According to HSE06, Ti2CdBaO6 (space group Fm-3m) has an atomic volume of 11.9 Å3/atom.

At the r2SCAN+U level, NbTiO3N (space group C2/m) shows an atomic volume of 12.3 Å3/atom.

According to r2SCAN, FeDyB4 (space group Cmmm) has an atomic volume of 9.5 Å3/atom.

According to r2SCAN, SnCd3Na2O6 (space group Fddd) has an atomic volume of 12.5 Å3/atom.

According to r2SCAN+rVV10, BiTe2 (space group C2/m) has an atomic volume of 35.0 Å3/atom.

At the r2SCAN level, AlIn2CuLi2Te6 (space group I-42d) shows an atomic volume of 31.0 Å3/atom.

At the r2SCAN+rVV10 level, Hg3Te2I2 (space group I2_13) shows an atomic volume of 35.8 Å3/atom. In experiments on Hg3Te2I2 (C2/c), the volume is 34.77 Å³/atom (diffraction).

At the r2SCAN level, α-Zn3P2 (space group P4_2/nmc) shows an atomic volume of 18.3 Å3/atom. Experimentally, it has a volume of 18.59 Å³/atom (diffraction).

At the r2SCAN level, YCa2C6 (space group C2/m) shows an atomic volume of 15.0 Å3/atom.

According to r2SCAN, GaAuTeS (space group Pna2_1) has an atomic volume of 25.8 Å3/atom.

At the r2SCAN level, Si14CP12H4 (space group Cm) shows an atomic volume of 22.3 Å3/atom.

At the PBEsol level, B2 CoHf (space group Pm-3m) shows an atomic volume of 15.1 Å3/atom. When it is measured, the volume is 15.84 Å³/atom (diffraction).

At the HSE06 level, WB6O12 (space group Pnnm) shows an atomic volume of 10.3 Å3/atom.

According to r2SCAN, YBiSb2O8 (space group P2/c) has an atomic volume of 13.0 Å3/atom.

According to HSE06, MgAu2ThS4 (space group C2/c) has an atomic volume of 26.0 Å3/atom.

According to optB86b-vdW, Sn3As2 (space group R-3m) has an atomic volume of 25.8 Å3/atom.

According to r2SCAN, Ca6Ta7N14 (space group P-1) has an atomic volume of 12.4 Å3/atom.

At the r2SCANh level, TaTiYO6 (space group P-3) shows an atomic volume of 12.4 Å3/atom.

At the r2SCAN level, Bi4Sr2BaKO12 (space group P1) shows an atomic volume of 15.6 Å3/atom.

According to r2SCAN+rVV10, YTlTe4 (space group I4/mcm) has an atomic volume of 33.1 Å3/atom.

At the r2SCAN level, ScYO4H2 (space group R-3m) shows an atomic volume of 11.1 Å3/atom.

According to r2SCAN, LiGe (space group Cmcm) has an atomic volume of 18.3 Å3/atom. Experiment gives LiGe (I41/a) a volume of 17.23 Å³/atom (293 K, diffraction).

According to r2SCAN, inverse spinel Co2MgO4 (space group Imma) has an atomic volume of 9.7 Å3/atom.

At the r2SCAN level, Ga2Cd2TlK3Rb2Se8 (space group P2_1) shows an atomic volume of 31.5 Å3/atom.